Calculations on LuCuO₂ (space group P6₃/mmc) (biaxial ε∥ = -1.5%, (101̄0) plane) with MS0 yield a calculated minimum direct band gap of 2.850 eV.

With r²SCAN+SOC, we obtain for SrAu₂MgSn (space group I4̄m2) (cell parameters taken from SrAu₂ZnSn) a D(E) averaged from about 0.2 eV below to about 0.2 eV above EF of 0.504 states/eV per atom.

With r2SCAN, we obtain for B4P2AsSb (space group Amm2) an E_f of -0.08 eV/atom.

With PET-OMat-S (machine-learned potential), we obtain for BaSrAu₂ (space group P4/mmm) an elastic stiffness c44 of 11.79 GPa, a ν_VRH of 0.324, a polycrystalline longitudinal sound velocity of 2.473 km/s, a S-wave velocity of the polycrystalline material of 1.261 km/s and a θD^el of 134.4 K.

With PET-MAD-S 1.6 (machine-learned potential), we obtain for YNbSe₄ (space group C2/c) (biaxial ε∥ = -2%, (010) plane) an atomic volume of 24.4 Å³ per atom.

Calculations on SrRuSi₃ (space group I4mm) (cell parameters taken from SrRuGe₃) with LAK yield a calculated electronic band gap of 0.00 eV.

Calculations on K₂ScSbTe₃S (space group Pm) with PBEsol yield a mean electronic dielectric constant ε∞ of 9.700 and a static refractive index n(0) averaged over directions of 3.115.

With HSE06, we obtain for RhIn₂ (space group Cmc2₁) (+1.5% strain applied along the [001] axis) a D(E) averaged from about 0.2 eV below to about 0.2 eV above EF of 0.275 states/eV per atom, an E_strain of 0.952 meV atom⁻¹ and a uniaxial normal stress (compression negative) of 0.976 GPa.

With PET-OMAD-S (machine-learned potential), we obtain for Sr₂GaSi₃ (space group Pmm2) an atomic volume of 22.6 Å³ per atom.

Calculations on InGaAl₂O₆ (space group R3̄) (+1% strain applied along the [0001] axis) with HSE06+BSE yield an index of refraction n at a wavelength of 589 nm accounting for electron-hole attraction of 1.956.

Calculations on Hf₂NbSn (space group P4/mmm) with r2SCAN yield a lowest ω_opt(Γ) (< 0 if imaginary) of 97.89 cm^-1.

Calculations on corundum-type gallia with r2SCAN yield a polycrystalline shear modulus in the Voigt-Reuss-Hill approximation of 101.7 GPa, a modulus of elasticity (Hill average) of 266.5 GPa, an elastic stiffness c11 of 403.3 GPa, an elastic stiffness c12 of 190.3 GPa, an elastic stiffness c13 of 135.5 GPa and an elastic stiffness c33 of 379.2 GPa. In the lab, Ga2O3 (C2/m) shows a shear modulus of 79.9 GPa (single crystal, resonant ultrasound spectroscopy). In the lab, Ga2O3 (R-3c) shows a Young's modulus of 283.4 GPa (film, (0001) face, nanoindentation).

Calculations on EuAl₂GaSi (space group I4mm) with HSE06 yield a D(E) averaged from about 0.2 eV below to about 0.2 eV above EF of 0.412 states/eV per atom, an electron spin polarization in an energy window around EF of 0.22 %, a polycrystalline shear modulus in the Voigt-Reuss-Hill approximation of 16.51 GPa, a modulus of elasticity (Hill average) of 45.56 GPa, an elastic stiffness c11 of 65.80 GPa and an elastic stiffness c12 of 59.20 GPa.

With r2SCAN, we obtain for Co3PtN (space group Pm-3m) (+2% biaxial strain in the (001) plane, other dimensions held) an average nearest-neighbor distance of 2.073 Å, a minimum distance from Co to its nearest neighbors of 1.895 Å and a maximum first-shell bond length around cobalt of 1.933 Å.

Calculations on SrLiBi (space group P-6m2) with GW (G₀W₀@r²SCAN) yield a calculated minimum direct band gap of 1.230 eV.

Calculations on Co2PdPt (space group P4/mmm) with OFR2 yield a total magnetic moment per atom of 1.13 μB/atom.

Calculations on SnGe₃Se₄ (space group Pm) with r²SCAN+rVV10 (remark: doubtful) yield an electron band mass of 0.35 m0.

With mTASK, we obtain for FeCo3Pd2 (space group P2/m) a D(E) averaged from about 0.2 eV below to about 0.2 eV above EF of 0.613 states/eV per atom, an electron spin polarization in an energy window around EF of -66.62 % and a largest local magnetic moment (spin contribution) of 3.115 Bohr magnetons.

With r2SCAN, we obtain for Ba₂N₂Br (space group C2/c) a lowest ω_opt(Γ) (< 0 if imaginary) of 57.84 cm^-1.

With OFR2, we obtain for Ca₂ZnAuN (space group P4/mmm) an atomic volume of 18.6 Å³ per atom.

With HSE06, we obtain for CsRbH4As2 (space group Pm) (remark: doubtful: it includes the strain energy of another functional's geometry) an E_f of -0.27 eV/atom.

With r2SCAN, we obtain for GaAuBi₂ (space group R3m) (under an applied pressure of 1.5 GPa) a D(E) averaged from about 0.2 eV below to about 0.2 eV above EF of 0.491 states/eV per atom and a mean carrier speed at the Fermi energy of 6.321 10⁵ m/s.

Calculations on FrKCl2 (space group R-3m) with PBEsol yield an ε(0) of 6.1.

With PBEsol, we obtain for CaGeS₂ (space group Pm) a θD^el of 332.5 K.

Calculations on AgZn₂AlS₃O (space group Cm) with PBEsol (remark: doubtful) yield a mean electronic dielectric constant ε∞ of 6.155 and a static refractive index n(0) averaged over directions of 2.481.

Calculations on AlGaNP (space group P1) (+2.25% strain applied along the [100] axis) with PBEsol yield an E_strain of 2.731 meV atom⁻¹ and a uniaxial normal stress (compression negative) of 2.924 GPa.

With r2SCAN, we obtain for Ga6Sb3Se2S (space group C2/m) an E_f of -0.14 eV/atom.

With r²SCAN+D3(BJ), we obtain for β-gallium(II) sulfide (-1.5% strain applied along the [0001] axis) an E_strain of 0.627 meV atom⁻¹ and a uniaxial normal stress (compression negative) of -0.420 GPa.

Calculations on Ti₂VAu (space group P4₂/mmc) with PBEsol+DMFT yield a largest long-lived d-shell local moment in the paramagnetic state of 0.542 Bohr magnetons, a max. instantaneous d moment of 2.060 Bohr magnetons and a m*/m_band of 1.428.

Calculations on potassium hexafluoroaurate (space group R3̄) with PBEsol yield an atomic volume of 15.3 Å³ per atom. As measured, KAuF6 (R-3m) has a volume of 14.83 Å³/atom (diffraction).

With PBEsol, we obtain for barium metaniobate (space group C2/m) an atomic volume of 15.5 Å³ per atom. Experiment gives BaNb2O6 (P21/c) a volume of 13.86 Å³/atom (diffraction).

With r2SCAN, we obtain for ScZrTi₂As₂ (space group I4mm) (remark: without LO-TO splitting) a highest-frequency Γ mode without LO–TO splitting of 340 cm^-1.